PbCdBr$_{2}$I$_{2}$ in No. 12 | DFT (LDA) | E$_{form}$ -1.01 eV atom⁻¹
InGaAl2P4 in Cm | GAM (remark: doubtful: it includes the strain energy of another functional's geometry) | E$_{form}$ -0.10 eV atom⁻¹
SrMg$_{6}$InGa in No. 99 | PBEsol+D3(BJ) | E$_{form}$ -0.18 eV atom⁻¹
sodium iodate (NaIO$_{3}$) in No. 31 | DFT-PBEsol | E$_{form}$ -1.00 eV atom⁻¹; vs expt.: NaIO3 (Pnma): formation enthalpy = -0.9987 eV/atom (298.15 K, National Bureau of Standards evaluation of thermochemical measurements)
K$_{3}$BP$_{2}$ in No. 15 | MACE-MPA-0 (machine-learned potential) | E$_{form}$ -0.42 eV atom⁻¹
K$_{3}$La$_{3}$S$_{3}$TeSe$_{2}$ in No. 8 | DFT-PBEsol | E$_{form}$ -1.79 eV atom⁻¹
In$_{4}$AlGaAs$_{4}$Sb$_{2}$ in No. 1 | DFT-HSE06 | E$_{form}$ -0.34 eV atom⁻¹
ZrSiC2 in P3m1 | DFT (LDA) | E$_{form}$ -0.01 eV atom⁻¹
Ru2RhNiAl4 in Pmm2 | DFT-r2SCAN | E$_{form}$ -0.87 eV atom⁻¹
Na$_{7}$NbO$_{6}$ in No. 146 | DFT (LDA) (remark: doubtful: it includes the strain energy of another functional's geometry) | E$_{form}$ -1.95 eV atom⁻¹
CdMg$_{4}$S$_{2}$Te$_{3}$ in No. 8 | SOGGA | E$_{form}$ -0.84 eV atom⁻¹
Sr$_{4}$P$_{2}$ClBr in No. 10 | DFT-PBEsol | E$_{form}$ -1.68 eV atom⁻¹